Task: estimate the DFT-PBEsol result for Ga<sub>3</sub>Al<sub>2</sub>N<sub>3</sub>As<sub>2</sub> in No. 160.
Answer: frequency of the lowest Γ-point optical mode (negative values denote imaginary frequencies) 46.26 cm^-1

Q: What does BEEF-vdW give for Rb<sub>2</sub>BeO<sub>2</sub> in No. 139?
A: The frequency of the lowest Γ-point optical mode (negative values denote imaginary frequencies) is 60.09 cm^-1.

Task: estimate the DFT-PBEsol result for LuWO4 in Cmmm.
Answer: frequency of the lowest Γ-point optical mode (negative values denote imaginary frequencies) 52.41 cm^-1

Q: What does DFT-PBEsol give for In<sub>4</sub>NP<sub>2</sub>As in No. 156 (cell parameters taken from In<sub>4</sub>NP<sub>2</sub>Sb)?
A: The frequency of the lowest Γ-point optical mode (negative values denote imaginary frequencies) is 39.90 cm^-1.

Task: estimate the PBEsol+D3(BJ)-ATM result for MgHfIrTl in No. 216 (cell parameters taken from MgHfIrAl).
Answer: frequency of the lowest Γ-point optical mode (negative values denote imaginary frequencies) 156.2 cm^-1, orientationally averaged electronic relative permittivity ε<sub>r</sub>,∞ 18.57, static refractive index n(0) averaged over directions 4.310 and double refraction (n<sub>e</sub> − n<sub>o</sub>) 0.000

Task: estimate the PET-MAD-S 1.6 (machine-learned potential) result for TaVN in P-3m1.
Answer: frequency of the lowest Γ-point optical mode (negative values denote imaginary frequencies) 48.51 cm^-1

Task: estimate the HISS+SOC result for BaSbO<sub>3</sub> in No. 148 (under biaxial strain of -2.25% in the (11-20) plane).
Answer: frequency of the lowest Γ-point optical mode (negative values denote imaginary frequencies) 60.26 cm^-1

Q: What does PBEsol+D3(BJ) give for hcp Ar in P63/mmc (at 4 GPa)?
A: The frequency of the lowest Γ-point optical mode (negative values denote imaginary frequencies) is 70.82 cm^-1.

Q: What does DFT-r2SCAN give for SrCO<sub>3</sub> in No. 160 (under uniaxial strain of +0.75% in the [0001] direction)?
A: The frequency of the lowest Γ-point optical mode (negative values denote imaginary frequencies) is 134.0 cm^-1.

Q: What does DFT-r2SCAN give for ordered Mg<sub>0.25</sub>Zn<sub>0.75</sub>Se in No. 6?
A: The frequency of the lowest Γ-point optical mode (negative values denote imaginary frequencies) is 52.75 cm^-1, the orientationally averaged electronic relative permittivity ε<sub>r</sub>,∞ is 5.734 and the static refractive index n(0) averaged over directions is 2.395.

Task: estimate the PET-OMAD-S (machine-learned potential) result for ordered GaAs<sub>0.5</sub>Sb<sub>0.5</sub> in No. 156.
Answer: frequency of the lowest Γ-point optical mode (negative values denote imaginary frequencies) 34.63 cm^-1

Task: estimate the DFT-HSE06 result for CaAuAs in No. 187.
Answer: frequency of the lowest Γ-point optical mode (negative values denote imaginary frequencies) 42.43 cm^-1

Task: estimate the PET-MAD-S 1.6+D3(BJ) (machine-learned potential) result for SrPdBr6 in R-3.
Answer: frequency of the lowest Γ-point optical mode (negative values denote imaginary frequencies) 56.18 cm^-1

Task: estimate the SevenNet-0 (machine-learned potential) result for Ti<sub>2</sub>Ta<sub>3</sub> in No. 12.
Answer: frequency of the lowest Γ-point optical mode (negative values denote imaginary frequencies) 54.46 cm^-1

Q: What does DFT-r2SCAN give for Li2O in Fm-3m (+1.6% biaxial strain in the (110) plane)?
A: The frequency of the lowest Γ-point optical mode (negative values denote imaginary frequencies) is 417.9 cm^-1, the orientationally averaged electronic relative permittivity ε<sub>r</sub>,∞ is 2.741 and the static refractive index n(0) averaged over directions is 1.656.
Experiment gives unstrained Li2O (Fm-3m) an electronic permittivity of 2.68 (infrared reflectivity) and a refractive index of 1.644 (at 589 nm, handbook value).

Task: estimate the rVV10 result for ScBr<sub>2</sub>I in No. 12 (P = 2 GPa).
Answer: frequency of the lowest Γ-point optical mode (negative values denote imaginary frequencies) 50.36 cm^-1

Q: What does DFT-PBEsol give for In<sub>2</sub>S<sub>3</sub> in No. 12?
A: The frequency of the lowest Γ-point optical mode (negative values denote imaginary frequencies) is 45.91 cm^-1.

Task: estimate the PET-MAD-S 1.6 (machine-learned potential) result for Ca<sub>3</sub>SiO in No. 74 (+2% biaxial strain in (001), no Poisson relaxation).
Answer: frequency of the lowest Γ-point optical mode (negative values denote imaginary frequencies) -34.80 cm^-1

Q: What does BEEF-vdW give for MgSnO<sub>3</sub> in No. 11 (-2.4% axial strain along [010] at fixed cross-section)?
A: The frequency of the lowest Γ-point optical mode (negative values denote imaginary frequencies) is 90.10 cm^-1.

Task: estimate the DFT-PBEsol result for Y<sub>2</sub>GeO<sub>5</sub> in No. 36 (cell parameters taken from Bi<sub>2</sub>GeO<sub>5</sub>).
Answer: frequency of the lowest Γ-point optical mode (negative values denote imaginary frequencies) 54.81 cm^-1, orientationally averaged electronic relative permittivity ε<sub>r</sub>,∞ 3.905 and static refractive index n(0) averaged over directions 1.976
Measurements on unstrained Y2GeO5 (phase not stated) find a refractive index of 1.848.

Task: estimate the DFT-PBEsol result for Ag2ZnSiSSe3 in Cm (-2.4% biaxial strain in the (100) plane, other dimensions held).
Answer: frequency of the lowest Γ-point optical mode (negative values denote imaginary frequencies) 30.45 cm^-1

Q: What does r2SCAN+D3(BJ) give for K<sub>4</sub>H<sub>3</sub>F in No. 139?
A: The frequency of the lowest Γ-point optical mode (negative values denote imaginary frequencies) is 87.44 cm^-1, the orientationally averaged electronic relative permittivity ε<sub>r</sub>,∞ is 2.424, the static refractive index n(0) averaged over directions is 1.557 and the double refraction (n<sub>e</sub> − n<sub>o</sub>) is -0.001.

Task: estimate the rigid-ion Morse (force field) result for Sr<sub>6</sub>ZrO<sub>8</sub> in No. 225.
Answer: frequency of the lowest Γ-point optical mode (negative values denote imaginary frequencies) 76.69 cm^-1

Q: What does PET-OMat-S (machine-learned potential) give for Al<sub>4</sub>BAs<sub>3</sub>Sb<sub>2</sub> in No. 160 (P = 2 GPa)?
A: The frequency of the lowest Γ-point optical mode (negative values denote imaginary frequencies) is 34.47 cm^-1.

Q: What does GFN1-xTB (tight binding) give for Al6P5Sb in P3m1?
A: The frequency of the lowest Γ-point optical mode (negative values denote imaginary frequencies) is 19.53 cm^-1.

Task: estimate the HSE06+D3(BJ) result for Sc<sub>4</sub>Se<sub>3</sub>SCl<sub>4</sub> in No. 42 (under biaxial strain of +1% in the (001) plane).
Answer: frequency of the lowest Γ-point optical mode (negative values denote imaginary frequencies) 83.11 cm^-1

Q: What does DFT-PBEsol give for Ba2CaSnTe4 in P2/m?
A: The frequency of the lowest Γ-point optical mode (negative values denote imaginary frequencies) is 39.29 cm^-1, the orientationally averaged electronic relative permittivity ε<sub>r</sub>,∞ is 8.787, the isotropic average of the lattice thermal conductivity tensor at 300 K is 2.296 W/m-K, the direction-averaged lattice contribution to the thermal conductivity at 300 K with every element isotopically pure is 2.316 W/m-K and the static refractive index n(0) averaged over directions is 2.964.

Q: What does DFT-r2SCAN give for Ti<sub>2</sub>Ge in No. 140 (cell parameters taken from Hf<sub>2</sub>Ge)?
A: The frequency of the lowest Γ-point optical mode (negative values denote imaginary frequencies) is 84.75 cm^-1.

Task: estimate the PET-OMat-S (machine-learned potential) result for GeSiC in No. 156 (P = 9 GPa).
Answer: frequency of the lowest Γ-point optical mode (negative values denote imaginary frequencies) 113.3 cm^-1

Q: What does DFT-HSE06 give for Au<sub>2</sub>ZrP<sub>2</sub> in No. 164?
A: The frequency of the lowest Γ-point optical mode (negative values denote imaginary frequencies) is 53.38 cm^-1.

Task: estimate the DFT-HSE06 result for Sr<sub>4</sub>Ta<sub>2</sub>O<sub>9</sub> in No. 176 (cell parameters taken from Ca<sub>4</sub>Ta<sub>2</sub>O<sub>9</sub>).
Answer: frequency of the lowest Γ-point optical mode (negative values denote imaginary frequencies) -25.05 cm^-1

Q: What does PET-OMAD-S (machine-learned potential) give for CsBC in No. 187?
A: The frequency of the lowest Γ-point optical mode (negative values denote imaginary frequencies) is 151.3 cm^-1.